* TaRhNiAu in I$\bar{4}$m2: optB88-vdW density of states within about 0.2 eV of the Fermi level 0.411 states/eV per atom, mean Fermi velocity 4.846 10⁵ m/s
* Na$_{2}$LiI$_{3}$Br$_{6}$ in C2/m: PBEsol (remark: doubtful) mean electronic relative permittivity 4.379, long-wavelength refractive index (mean over directions) 2.093
* MgGa$_{2}$HfO$_{6}$ in R3, -2.4% uniaxial deformation along [11$\bar{2}$0]: AM05 calculated band gap 3.63 eV
* YNi$_{4}$Ga in Cmmm: HSE06 bulk modulus 146 GPa
* MnAl in Pm$\bar{3}$m, biaxial ε$_{∥}$ = +1%, (111) plane: r²SCAN (remark: without LO-TO splitting) top optical phonon 310 cm⁻¹
* B$_{5}$P$_{2}$As$_{2}$Sb in R3m: r²SCAN mean electron mass 0.30 electron masses
* Ti$_{2}$VSi$_{2}$Ge in Cmmm: PBEsol volume 14.0 Å³ per atom
* Sc$_{6}$NiPd$_{2}$Zn$_{3}$ in Cmmm: PBEsol energy of formation -0.57 eV per atom
* β-Si$_{3}$N$_{4}$ in P6$_{3}$/m: HSE06 calculated smallest direct gap 6.022 eV [measured: Si3N4 (Fd-3m): band gap = 5.05 eV]
* Ti2PtPdCu2Al2 in P-4m2: PBEsol density of states within about 0.2 eV of the Fermi level 0.468 states/eV per atom, shear modulus (Hill average) 45.67 GPa, Young's modulus (Hill average) 125.8 GPa, elastic constant C11 269.5 GPa, elastic constant C12 79.26 GPa, elastic constant C13 161.9 GPa
* AgK2OBr in P4/mmm: GAM static permittivity 8.7
* Pb3Ge5 in Pmm2: LDA (remark: doubtful: it includes the strain energy of another functional's geometry) energy of formation 0.23 eV per atom